First-principles data

MgHgSi2As4 in I-4; HSE06 hybrid DFT; theoretical Eg^dir 1.503 eV
Na2HgSiS4 in I-42m, uniaxial strain ∥ [110]: -4.5%; HISS; theoretical Eg^dir 3.374 eV; strain energy 11.38 meV atom⁻¹; applied uniaxial stress (σ > 0 for tension) -3.398 GPa
Mg2HfTiN4 in P2/m, uniaxial strain ∥ [001]: +1.5%; HSE06 hybrid DFT; theoretical Eg^dir 1.652 eV; strain energy 3.122 meV atom⁻¹; applied uniaxial stress (σ > 0 for tension) 6.644 GPa
Cd2ZnSe3 in P3m1, on the lattice of Cd2ZnS3; DFT (PBEsol); theoretical Eg^dir 0.824 eV [measured: unstrained Cd2ZnSe3 (alloy, P63mc): band gap 1.99 eV (295 K, photoluminescence)]
Cd3SnSe4 in I-42m; DFT (PBEsol); theoretical Eg^dir 1.479 eV
Mg2CdZnO4 in P-4m2, at 8 GPa; HSE06 hybrid DFT; theoretical Eg^dir 3.052 eV
Be2Zn3S4Se in I-4m2; HSE06 hybrid DFT; theoretical Eg^dir 3.868 eV; hole effective mass (harmonic mean over directions) 0.439 m_0
alpha-BeO, +2% [1-100] uniaxial strain, lateral dimensions fixed; HSE06 hybrid DFT; theoretical Eg^dir 9.332 eV [measured: unstrained BeO (wurtzite, P63mc): band gap 10.59 eV]
Tl2SeSO5 in P1, cell parameters taken from Cs2SeSO5; HSE06 hybrid DFT; theoretical Eg^dir 4.572 eV
KTlGeCl5Br in Imm2, on the lattice of RbTlGeCl5Br; DD-RSH-CAM; theoretical Eg^dir 4.350 eV
Mg4S2SeTe in Cm; DFT-LDA; theoretical Eg^dir 0.924 eV
KSiO2H in Cmcm; GW (G0W0@r²SCAN); theoretical Eg^dir 7.972 eV
Na3InP2O8 in C2/m; DFT (PBEsol); theoretical Eg^dir 3.735 eV
α-PbO2-type GeO2 in Pbcn, +1.5% shear strain between [010] and [100]; r²SCAN+D3(BJ)-ATM; theoretical Eg^dir 2.879 eV [measured: unstrained GeO2 (rutile, P42/mnm): band gap 4.68 eV (10 K, optical absorption)]
Na2CdOTe in P4/mmm; r²SCAN+D3(BJ) (remark: doubtful: the gap is so narrow that the bands may be crossed or inverted); theoretical Eg^dir 0.129 eV
NaSrP in F-43m; DD-PBE0; theoretical Eg^dir 2.693 eV
Ba3SiSe5 in I4/mcm; DFT-LDA; theoretical Eg^dir 1.488 eV [measured: Ba3SiSe5 (orthorhombic, Pnma): band gap 2.58 eV]
Fr2Tl2I3Br in Pm, uniaxial strain ∥ [001]: +2%; WC; theoretical Eg^dir 2.995 eV
Tl6WO12 in R-3; r2SCAN meta-GGA; theoretical Eg^dir 0.564 eV
Rb2SeCl6 in Fm-3m; WC; theoretical Eg^dir 2.711 eV
NaAg2AlF6 in Fm-3m; DFT (PBEsol); theoretical Eg^dir 2.446 eV
Al4PAs3 in Pmm2, uniaxial strain ∥ [001]: -1.5%; HSE06 hybrid DFT; theoretical Eg^dir 1.998 eV
Al4NP2Sb in P-4m2; HSE03; theoretical Eg^dir 0.627 eV; isotropic shear modulus μ (Hill approximation) 49.13 GPa; aggregate Young's modulus Y (VRH) 125.3 GPa; second-order elastic constant C11 173.2 GPa; second-order elastic constant C12 55.09 GPa; second-order elastic constant C13 67.95 GPa
BaSiTeO6 in P-6c2; mBEEF; theoretical Eg^dir 4.304 eV
Ga3AlN3P in R3m, (0001) plane strained biaxially by +2%, remaining dimensions unchanged; M05; theoretical Eg^dir 1.741 eV
ZrGe2C3 in Imm2, cell parameters taken from ZrSi2C3; r2SCAN meta-GGA; theoretical Eg^dir 0.871 eV
KTaF6 in Fm-3m; HSE06 hybrid DFT; theoretical Eg^dir 8.698 eV
KNaTiF6 in P312, +3% equibiaxial strain in (10-10); DD-RSH-CAM; theoretical Eg^dir 12.67 eV
CsRbSrS2O8 in R3m, cell parameters taken from CsRbSrSe2O8; HSE06 hybrid DFT; theoretical Eg^dir 7.153 eV
BaNiO3 in P63mc, -1% biaxial strain in the (0001) plane; DFT (PBEsol); theoretical Eg^dir 1.158 eV
HfNF in R-3m; HISS+SOC; theoretical Eg^dir 4.192 eV
Ga4AlAs3N2 in C2; HLE17; theoretical Eg^dir 0.683 eV